DFT results

Al3P2As (Imm2), keeping the Ga3P2As lattice by r2SCAN meta-GGA -> calculated smallest direct gap 1.875 eV
CuP2SbSe6 (P-31c) by PBE+D3(BJ) -> calculated smallest direct gap 0.539 eV
CdZnO2 (R3m), +0.5% biaxial strain in the (11-20) plane by r2SCAN+rVV10 -> calculated smallest direct gap 0.267 eV
alpha-PbO2-type GeO2 (Pbcn) by r2SCAN+rVV10 -> calculated smallest direct gap 2.644 eV; vs experiment: GeO2 (rutile, P42/mnm): band gap 4.6 eV (single crystal, spectroscopic ellipsometry)
zinc-blende aluminum phosphide (F-43m), under biaxial strain of +2.4% in the (110) plane, other dimensions fixed by HSE06 hybrid DFT -> calculated smallest direct gap 3.433 eV; vs experiment: unstrained AlP (zincblende, F-43m): smallest direct gap 3.62 eV (300 K, excitonic gap, photoluminescence)
TiSnS3Se (P3m1), +1.6% biaxial strain in the (0001) plane by HSE06 hybrid DFT (remark: doubtful: the step to a band edge, which was taken from another method's bands, may not hold here) -> calculated smallest direct gap 0.974 eV
CdHgS2 (P3m1) by HSE06 hybrid DFT -> calculated smallest direct gap 1.134 eV
YSc2InN4 (I4/mmm), -1.5% uniaxial strain along [110] by DFT (PBE) -> calculated smallest direct gap 0.642 eV
hafnium silicate (F-43m) by RPBE -> calculated smallest direct gap 5.360 eV
silicon nitride (Fd-3m), keeping the Ge3N4 lattice by DFT-LDA -> calculated smallest direct gap 2.546 eV; vs experiment: unstrained Si3N4 (c (cubic), Fd-3m): band gap 4.8 eV
cuprite cuprous oxide by WC -> calculated smallest direct gap 0.561 eV; vs experiment: band gap 2.2 eV (direct)
titanium orthosilicate (P-3m1) by HSE06 hybrid DFT -> calculated smallest direct gap 4.944 eV
HfSnS4 (P3m1) by GW (G0W0 from PBE) -> calculated smallest direct gap 2.620 eV
BST50 (P4mm), ε = +1.6% along [110], all other strain components zero by revPBE -> calculated smallest direct gap 2.183 eV; vs experiment: BaSrTi2O6 (alloy, Pm-3m): smallest direct gap 3.96 eV (film, optical transmittance)
BAlAsBi (R3m) by WC -> calculated smallest direct gap 0.240 eV
AuGaZr2O6 (Pmm2) by HSE06@PBE -> calculated smallest direct gap 1.705 eV
Cu2CdSnO4 (C2/m), +0.75% biaxial strain parallel to (001) by HSEsol -> calculated smallest direct gap 1.685 eV
GaAlN2 (R3m), under biaxial strain of +3% in the (11-20) plane, other dimensions fixed by DFT (PBEsol) -> calculated smallest direct gap 2.088 eV
rock-salt NaBr (Fm-3m), at 4 GPa by HSE06 hybrid DFT -> calculated smallest direct gap 5.769 eV; vs experiment: NaBr (Fm-3m) at ambient pressure: optical gap 6.7 eV (lowest absorption peak)
cubic perovskite lead titanate by HSE06 hybrid DFT -> calculated smallest direct gap 2.557 eV
Ba2ZrTiO6 (Pmm2), ε = +1.5% along [001], all other strain components zero by WC -> calculated smallest direct gap 2.723 eV
SrTiO3 (P4mm), at 3 GPa by DFT (PBEsol) -> calculated smallest direct gap 2.188 eV; vs experiment: SrTiO3 (Pm-3m) at ambient pressure: smallest direct gap 3.74 eV (photoelectrolysis quantum efficiency)
Pb2ZrSnO6 (Amm2), -2% biaxial strain parallel to (100) by PBE0@PBE -> calculated smallest direct gap 4.642 eV
PbGeSe2 (P4mm) by PBEsol0 -> calculated smallest direct gap 1.671 eV